Simulation summary

BeHgGeSe4 (I-4) by DFT-PBEsol (remark: doubtful) -> low-frequency dielectric constant 14
Sc3InN4 (Pm-3m), +2% biaxial strain in the (001) plane by DFT-PBEsol (remark: doubtful) -> low-frequency dielectric constant 98
Ba2TlVO6 (R-3) by DFT-PBEsol (remark: doubtful) -> low-frequency dielectric constant 93
Cs4Au2PAs (Amm2) by DFT-PBEsol (remark: doubtful) -> low-frequency dielectric constant 15
NaLiSn2Cl6 (R3) by DFT-PBEsol -> low-frequency dielectric constant 17
LuF3 (Pm-3m) by DFT-PBEsol -> low-frequency dielectric constant 6; vs expt.: LuF3 (Pnma): static permittivity 16.11 (along c, 295 K, polarized infrared reflectance)
Li3TaS3Te (R3m) by DFT-PBEsol -> low-frequency dielectric constant 4
KHgO (C2/m) by DFT-PBEsol (remark: doubtful) -> low-frequency dielectric constant 15
CaC2 (I4/mmm), 4 GPa by DFT-PBEsol -> low-frequency dielectric constant 9
ScTaO4 (Cmmm), -1% uniaxial strain along [010] by DFT-PBEsol -> low-frequency dielectric constant 84
Y3ScGa4O12 (Pm) by DFT-PBEsol -> low-frequency dielectric constant 22
M'-YTaO4 by DFT-PBEsol -> low-frequency dielectric constant 16
HfZrO4 (I41/a) by DFT-PBEsol -> low-frequency dielectric constant 55; vs expt.: Hf0.5Zr0.5O2 (alloy): static permittivity 61 (10 nm film, 1 kHz, zero bias, oxygen-deficient (0.1 s ozone dose), mixed orthorhombic/tetragonal, small-signal capacitance)
Ga2PAs (Cm), (010) plane strained biaxially by +3% by DFT (r2SCAN) (remark: doubtful) -> low-frequency dielectric constant 13
LiAlSe2 (I-42d) by DFT-PBEsol -> low-frequency dielectric constant 7
NaIrS2 (P-3m1) by DFT-PBEsol (remark: doubtful) -> low-frequency dielectric constant 12
In2GaAlO6 (Cm) by DFT-PBEsol -> low-frequency dielectric constant 14
Hg2SiTe4 (I-42m) by DFT-PBEsol (remark: doubtful) -> low-frequency dielectric constant 18
Fr3HCl2 (P-3m1) by DFT-PBEsol -> low-frequency dielectric constant 8
AgNCO (R3m) by DFT-PBEsol -> low-frequency dielectric constant 7
InAlO3 (R3c), (0001) plane strained biaxially by -1.5% by DFT-PBEsol -> low-frequency dielectric constant 13
MgCdSeTe (R3m), (10-10) plane strained biaxially by +1% by DFT-PBEsol (remark: doubtful) -> low-frequency dielectric constant 10
Mg2Pb2S3Se (Cmm2) by DFT-PBEsol (remark: doubtful) -> low-frequency dielectric constant 10
CsKPb2As2 (P3m1) by DFT-PBEsol (remark: doubtful) -> low-frequency dielectric constant 15
K2S3 (Cmc21) by DFT-PBEsol -> low-frequency dielectric constant 8
anatase TiO2, (001) plane strained biaxially by +2% by DFT-PBEsol (remark: doubtful) -> low-frequency dielectric constant 85; vs expt.: unstrained TiO2 (anatase, I41/amd): static permittivity 31 (average over directions)
K2UO4 (I4/mmm), (100) plane strained biaxially by +3% by DFT (r2SCAN) -> low-frequency dielectric constant 14
Li2Ba7Sn2P12O40 (P-1) by DFT-PBEsol -> low-frequency dielectric constant 10
ZnSe (P63mc) by DFT-PBEsol (remark: doubtful) -> low-frequency dielectric constant 10; vs expt.: ZnSe (F-43m): static permittivity 8.7
Mg2InSbO6 (R3) by DFT-PBEsol -> low-frequency dielectric constant 11
Mg2SnO4 (I-42d) by DFT-PBEsol -> low-frequency dielectric constant 12; vs expt.: Mg2SnO4 (alloy, Fd-3m): static permittivity 7.6 (microwave cavity)
Cs2N3I (P4/mbm) by DFT-PBEsol -> low-frequency dielectric constant 7